DFT results

Q: What does AM05 give for Rb2 Sc1 Se4 Y1 (P2/m) (under uniaxial strain of +2.4% in the [001] direction)?
A: The energy relative to the unstrained cell is 3.201 meV/atom and the uniaxial stress, positive in tension is 1.454 GPa.

Task: estimate the DFT-PBEsol result for Ga2 Mn1 Ni3 (P-3m1) (+0.75% equibiaxial strain in (0001)) (remark: without LO-TO splitting).
Answer: highest zone-center phonon frequency 262 cm-1

Q: What does DFT-PBEsol give for ordered K0.5Rb0.5IBr0.5Cl0.5 (P1)?
A: The volume is 40.3 Å³/atom.

Task: estimate the AM05 result for ordered Ga1.5Al0.5NP (Cm) (under uniaxial strain of -0.75% in the [010] direction).
Answer: volume 15.3 Å³/atom

Task: estimate the HSE06+BSE result for Bi1 Lu1 O3 (R-3) (using the LaBiO3 cell parameters).
Answer: refractive index at 589 nm with excitons 2.280

Task: estimate the DFT-HSE06 result for ordered Cd0.5Zn0.5SiSb0.5P1.5 (P1) (under 6 GPa) (remark: without LO-TO splitting).
Answer: highest zone-center phonon frequency 528 cm-1

Q: What does DFT-HSE06 give for Ba1 F1 Se2 Y1 (P4/mmm)?
A: The calculated smallest direct gap is 2.703 eV.

Q: What does GW (G0W0@r²SCAN) give for B1 magnesium telluride (under 1 GPa)?
A: The calculated smallest direct gap is 3.511 eV.
Experiment gives MgTe (F-43m) at ambient pressure a band gap of 3.6 eV.

Task: estimate the DFT-PBEsol result for Ba2YSbO6 (Fm-3m) (on the lattice of Ba2ScSbO6) (remark: without LO-TO splitting).
Answer: highest zone-center phonon frequency 851 cm-1

Task: estimate the DFT-r2SCAN result for ordered Na2AuP0.5Sb0.5 (Amm2) (remark: without LO-TO splitting).
Answer: highest zone-center phonon frequency 319 cm-1

Task: estimate the DFT-r2SCAN result for ordered In0.2Al0.4Ga0.4P0.2As0.8 (Cm).
Answer: mean electron effective mass 0.10 m_e

Q: What does DFT-r2SCAN give for divanadium hydride (V2H) (C222)?
A: The density is 5.879 g/cm³, the mean distance to the nearest neighbour is 1.775 Å, the lattice constant a is 3.070 Å, the lattice constant b is 4.351 Å, the lattice constant c is 4.352 Å and the mean distance from the V site to its 2 nearest neighbours is 1.775 Å.

Q: What does DFT-PBEsol give for Ag2 Sc1 Si2 (I4/mmm)?
A: The elastic constant C33 is 194.3 GPa, the elastic constant C44 is 47.46 GPa, the Poisson's ratio (Hill average) is 0.340, the longitudinal speed of sound in a polycrystal is 5.272 km/s, the transverse speed of sound in a polycrystal is 2.596 km/s and the elastic Debye temperature is 337.6 K.

Task: estimate the DFT-r2SCAN result for BaCuSbSe3 (P21/m).
Answer: mean electron effective mass 0.29 m_e

Task: estimate the DFT-PBEsol result for RhAl5 (I4/mcm).
Answer: resistivity from phonons at 300 K (in the basal plane) 35.73 μΩ cm, resistivity from phonons at 300 K (along c) 34.32 μΩ cm, electron-phonon coupling constant λ 0.360 and electrons' mean free path at 300 K 6.631 nm

Task: estimate the SOGGA result for Al1 C4 Nb1 Ti6 (P-6m2).
Answer: formation energy -0.72 eV/atom